How well do first-principles methods describe Na3La9O3(BO3)8 (P-62m)?

Volume
- calculated, r²SCAN: 12.69 Å³/atom
- expt.: 12.73 Å³/atom (diffraction)